Calculated properties

Crystal, Symmetry, System, Method, Remark, Result, experiment
NbTaAl, No. 194, -, r2SCAN, -, B_0 176 GPa, -
Pb5CdSeTe5, P3m1, -2.4% biaxial strain in the (0001) plane, PBEsol, -, volume per atom 31 Å3/atom, -
Hf₂S₃Te, No. 12, -, r2SCAN+D3(BJ), -, theoretical smallest valence-to-conduction band gap at the same k-point 0.304 eV, -
AgCuHgGeTe₄, No. 82, -, PET-OMAD-S (machine-learned potential), without LO-TO splitting, highest optical phonon frequency at Γ 212 cm⁻¹, -
In₂GaP₂As, No. 8, -, optB88-vdW, -, volume per atom 26 Å3/atom, -
zinc thioaluminate, No. 164, -, vdW-DF, doubtful: it includes the strain energy of another functional's geometry, E_form -1.1 eV/atom, -
Na₄CdAs₂, No. 166, +2.4% biaxial strain parallel to (0001), PBEsol, -, harmonic mean of the directional hole effective masses 0.611 m_0; energy relative to the unstrained structure 4.715 meV atom⁻¹; average of the two in-plane principal stresses (tension taken as positive) 1.073 GPa, -
CoAg7, I4/mmm, -, PBEsol, doubtful, N(E) within ~0.4 eV of E_F 0.676 states/eV per atom, -
SrCd₆ZnAg₃, No. 38, -, OFR2, -, N(E) within ~0.4 eV of E_F 0.397 states/eV per atom, -
Pd₄Au₂Ag₃, No. 12, -, PBEsol+DMFT, -, maximum dynamically screened moment of a d shell in the paramagnetic state 0.015 μ_B; largest instantaneous d-shell magnetic moment 0.598 μ_B; quasi-particle mass in units of the bare band mass 1.028, -
rock-salt yttrium nitride, -, +0.8% biaxial strain parallel to (110), GW (G₀W₀@r2SCAN), -, theoretical smallest valence-to-conduction band gap at the same k-point 1.258 eV, "unstrained YN (Fm-3m): smallest direct gap 1.45 eV (powder, optical absorption edge)"
Y₃PbC, No. 221, -1.6% biaxial strain parallel to (110), HSE06, -, N(E) within ~0.2 eV of E_F 0.367 states/eV per atom, -